{"compound": "nickel", "space_group": "Fm-3m", "system": "+0.75% biaxial strain in the (001) plane", "method": "SevenNet-0 (machine-learned potential)", "volume [Å³/atom]": 10.8, "lab value": "unstrained Ni (Fm-3m): volume = 10.94 Å³/atom (diffraction)"}
{"compound": "Pd3Pt3Fe2", "space_group": "P4mm", "system": "-0.75% biaxial strain in the (001) plane", "method": "GGA-PBE", "strain normal to the (001) plane [%]": 0.936}
{"compound": "Ga5AlP2As4", "space_group": "R3", "method": "PET-OMAD-S+D3(BJ) (machine-learned potential)", "formation energy [eV/atom]": -0.31}
{"compound": "In2SiGeO7", "space_group": "Cm", "method": "MACE-MPA-0+D3(BJ) (machine-learned potential)", "bulk modulus [GPa]": 127}
{"compound": "Al2TaHf", "space_group": "P3m1", "method": "GGA-PBE", "density of states within about 0.4 eV of the Fermi level [states/eV per atom]": 0.803}
{"compound": "SrCaNi5Zn5", "space_group": "Cmm2", "system": "+1.5% uniaxial strain along [100]", "method": "DFT-LDA", "density of states within about 0.4 eV of the Fermi level [states/eV per atom]": 0.534, "energy relative to the unstrained cell [meV/atom]": 1.521, "uniaxial stress, positive in tension [GPa]": 2.161}
{"compound": "Pd4LaCaAs4", "space_group": "C2/m", "method": "SevenNet-l3i5 (machine-learned potential)", "formation energy [eV/atom]": -0.84}
{"compound": "NbWO4", "space_group": "Pmmm", "method": "CHGNet 0.3.0 (machine-learned potential)", "remark": "doubtful: it relaxed to a cell whose proportions differ from the given one's by over 8%", "shear modulus (Hill average) [GPa]": 36.01, "Young's modulus (Hill average) [GPa]": 100.9, "Poisson's ratio (Hill average)": 0.401, "longitudinal speed of sound in a polycrystal [km/s]": 5.363, "transverse speed of sound in a polycrystal [km/s]": 2.183, "elastic Debye temperature [K]": 317.2}
{"compound": "3R-copper indium oxide", "system": "+1% biaxial strain in the (10-10) plane", "method": "r²SCAN", "computed smallest direct gap [eV]": 1.068}
{"compound": "YAlO3", "space_group": "R32", "system": "-3% uniaxial strain along [0001], other dimensions held", "method": "HSE06@PBE", "computed smallest direct gap [eV]": 6.005}
{"compound": "CuMgNF", "space_group": "P3m1", "method": "GGA-PBE", "volume [Å³/atom]": 14.1}
{"compound": "sodium", "space_group": "I4/mmm", "method": "GGA-PBEsol", "density [g/cm³]": 1.052, "mean distance to the nearest neighbour [Å]": 3.612, "lab value": "Na (Im-3m): density = 971 kg/m³ (293 K)"}
{"compound": "KCs", "space_group": "Pm-3m", "system": "-2% biaxial strain in the (001) plane", "method": "LAK", "density of states within about 0.2 eV of the Fermi level [states/eV per atom]": 0.887, "mean Fermi velocity [10⁵ m/s]": 4.761, "energy relative to the unstrained cell [meV/atom]": -0.107, "mean in-plane stress, positive in tension [GPa]": 0.013}
{"compound": "NbSn2ScO6", "space_group": "Amm2", "method": "MACE-MPA-0 (machine-learned potential)", "formation energy [eV/atom]": -2.39}
{"compound": "Cd2SeTe", "space_group": "R-3m", "method": "GGA-PBEsol", "density of states within about 0.2 eV of the Fermi level [states/eV per atom]": 0.319, "mean Fermi velocity [10⁵ m/s]": 4.813}
{"compound": "diamond cubic silicon", "method": "PET-OMat-S (machine-learned potential)", "bulk modulus [GPa]": 86, "lab value": "bulk modulus = 99 GPa (experimental reference value)"}